Calculated properties

Crystal & Symmetry & System & Method & Calculated energy gap [eV] & measured \\
\hline
orthorhombic In$_{2}$GaP$_{3}$ (010) & Imm2 & slab thickness = 12.1 Å & PBEsol & 1.13 & - \\
monoclinic Li$_{2}$ScBiS$_{4}$ & C2/m & - & PBE & 1.59 & - \\
orthorhombic In$_{2}$AlP$_{3}$ & Imm2 & - & PBEsol & 1.30 & - \\
Al4N3P & P3m1 & (11-20) surface, 8.2 Å film & PBEsol & 0.94 & - \\
Co4HfZrSi4 & C2/m & (010) surface, 5.5 Å film & RPBE & 0.00 & - \\
Ni12AlGaSi2 & I4/mmm & - & PW91 & 0.00 & - \\
Lu2PtNiSb2 & R3m & - & r2SCAN & 0.39 & - \\
orthorhombic VWSi$_{4}$ (010) & Cmmm & slab thickness = 15.6 Å & LDA (VWN) & 0.00 & - \\
diopside (CaMgSi2O6) & C2/c & - & LDA & 5.33 & - \\
layered hexagonal AlN & P6$_{3}$/mmc & - & revPBE & 3.45 & AlN (phase not stated): band gap 6.2 eV (extrapolated to 0 K, Varshni fit) \\
chalcopyrite AgAlSe2 & I-42d & (110) surface, 10.4 Å film & PBEsol & 1.66 & bulk AgAlSe2 (chalcopyrite, I-42d): band gap 2.55 eV \\
orthorhombic ordered W$_{0.5}$Mo$_{0.5}$Te$_{2}$ & Pmma & nanosheet, N = 2 layers & HSE06@PBE & 1.39 & - \\
GeSiO4 & Cmmm & - & PBE+D3(BJ) & 2.94 & - \\
cubic ZrCoBi & F-43m & - & HSE03 & 1.27 & - \\
CuAgBr2 & P-4m2 & - & r2SCAN+D4 & 0.76 & - \\
monoclinic MoP$_{4}$ (001) & C2/c & slab thickness = 5.4 Å & PBEsol & 0.00 & - \\
monoclinic ordered ScIn$_{0.5}$Al$_{0.5}$O$_{3}$ & Cm & - & PBE & 3.00 & - \\
WSeS & C2/m & sheet, 1 layer & HSE06@PBE & 2.29 & WSeS (P3m1): optical gap 1.89 eV (film, 1 layer, 4 K, reflectance contrast and photoluminescence) \\
ε-InSe & P-6m2 & nanosheet, N = 2 layers & PBE+D3(BJ) & 1.08 & InSe (P-6m2): optical gap 1.9 eV (film, 2 layers, 300 K, photoluminescence) \\
MoGe & P6/mmm & - & r2SCAN & 0.00 & - \\
cesium thallium iodide CsTlI₂ & P3̄m1 & (101̄0) surface plane, 13.5 Å film & HSE06@PBE & 3.61 & - \\
trigonal Cd$_{3}$SSe$_{2}$ (11-20) & P-3m1 & slab thickness = 3.9 Å & RPBE & 1.17 & - \\
trigonal ordered Mg$_{0.5}$Cd$_{0.5}$Te (11-20) & P3m1 & slab thickness = 9.1 Å & HSE06@PBE & 2.90 & - \\
monoclinic ordered InSe$_{0.75}$S$_{0.25}$ & C2/m & nanosheet, 1-layer & LDA & 1.50 & - \\